Computed values

Within LDA, PtLiSb3 [I4mm] is found to have a near-Fermi-level density of states (DOS, window half-width ≈ 0.2 eV) of 0.492 states/eV per atom.

MoNbS4 [No. 6] was studied in PBE+D3(BJ), where its mean atomic volume equals 17.6 Å³/atom.

AlInSb2 [No. 115] (-2.25% (001) biaxial strain, out-of-plane dimension fixed) was studied in LDA (remark: without LO-TO splitting), where its highest Γ-point phonon frequency equals 330 cm⁻¹.

Within PBEsol, TaTiN [P4/nmm] (+1% biaxial strain in the (100) plane, other dimensions held) is found to have a near-Fermi-level density of states (DOS, window half-width ≈ 0.2 eV) of 1.008 states/eV per atom.

cubic SrSnO3 [Pm-3m] was studied in PBE+D3, where its calculated band gap equals 0.82 eV. Measurements on SrSnO3 (orthorhombic perovskite, Pnma) find a band gap of 4.27 eV (indirect).

Within LDA, ZnCdSSe [No. 156] is found to have a mean atomic volume of 22.5 Å³/atom.

Within PBEsol, Fe3Co2Ni [Cmmm] (+1.5% uniaxial strain along [100]) is found to have a longest Fe–neighbour distance in the first coordination sphere of 2.977 angstrom and a mean transverse normal strain of -0.561 %.

Within r2SCAN, Ni6WTa [No. 187] ((0001) in-plane biaxial strain of -2.4%) is found to have a strain perpendicular to the (0001) plane of 1.684 %.

AuInP2 [No. 115] was studied in PBE, where its lowest q = 0 optical phonon frequency ν_opt (minus sign if imaginary) equals 68.45 cm⁻¹.

Within PBEsol+D3, CuCsH2O2 [No. 5] (remark: doubtful: it includes the strain energy of another functional's geometry) is found to have an E_form of -0.97 eV/atom.

Within PBE, TaVS5 [I4mm] is found to have a near-Fermi-level density of states (DOS, window half-width ≈ 0.2 eV) of 0.606 states/eV per atom.

Within PBEsol, B11 CuTi (under 12 GPa pressure) is found to have an a of 3.002 angstrom, a unit-cell edge length c of 5.717 angstrom, a volumetric mass density of 7.181 g cm⁻³, an average nearest-neighbour interatomic distance of 2.507 angstrom, a shortest Ti–neighbor distance in the first coordination shell of 2.546 angstrom and a longest Ti–neighbour distance in the first coordination sphere of 3.054 angstrom. When CuTi (amorphous) at ambient pressure is measured, the density is 6.25 g/cm³. When CuTi (γ, B11, P4/nmm) at ambient pressure is measured, a = 3.12, c = 5.9 Å.

Within PBE, monoclinic TiO [C2/m] (-3% biaxial strain in the (001) plane, other dimensions held) (remark: doubtful: the average over energy may be far from the value at the Fermi level itself, and can even change the other way) is found to have a near-Fermi-level density of states (DOS, window half-width ≈ 0.2 eV) of 0.348 states/eV per atom.

Within r2SCAN, TaNbAs2 [Pm] is found to have an average distance from the As site to its 5 nearest neighbors of 2.583 angstrom.

Within HSE06@PBE, a nanosheet of CaH4ZnO4 (isotropic in-plane strain of +1%) is found to have a calculated minimum vertical band gap of 4.722 eV.

Within revPBE, SnO2 [P3221] is found to have an electron effective mass m* of 0.40 m0. Experimentally, SnO2 (P42/mnm) has an electron mass of 0.3 m_e (density-of-states).

CoAgO4 [No. 38] was studied in SevenNet-0 (machine-learned potential) (remark: doubtful: it relaxed to a cell whose proportions differ from the given one's by over 8%), where its lowest q = 0 optical phonon frequency ν_opt (minus sign if imaginary) equals -84.04 cm⁻¹.

AlGaNi6 [No. 123] ((001) in-plane biaxial strain of +2%) was studied in PET-OMat-S (machine-learned potential), where its mean atomic volume equals 11.5 Å³/atom.

CdF2 [P42/mnm] (on the lattice of HgF2) was studied in PBE+D4, where its calculated minimum vertical band gap equals 2.736 eV. Measurements on unstrained CdF2 (Fm-3m) find a smallest direct gap of 8.4 eV.

Within PBE, Sn3GeO8 [No. 12] is found to have an orientationally averaged effective hole mass (harmonic average) of 1.570 m0.

Ni3CoSi4 [No. 146] ((0001) in-plane biaxial strain of -1%) was studied in PBE, where its near-Fermi-level density of states (DOS, window half-width ≈ 0.2 eV) equals 0.297 states/eV per atom, its elastic strain energy equals 2.204 meV atom⁻¹ and its average in-plane stress (σ_xx + σ_yy)/2 (tensile > 0) equals -3.214 GPa.

B2 AlRu [Pm-3m] was studied in PBEsol, where its bulk modulus K equals 220 GPa. Experimentally, it has a bulk modulus of 208 GPa.

Within PBEsol, CrTiNbN3 [P-3m1] (P-3m1 order with 0% unlike pairs) is found to have an E_form of -1.23 eV/atom.

Within PET-OMat-S (machine-learned potential), Ge11C [No. 156] ((0001) in-plane biaxial strain of +1.6%) is found to have a mean atomic volume of 22.5 Å³/atom.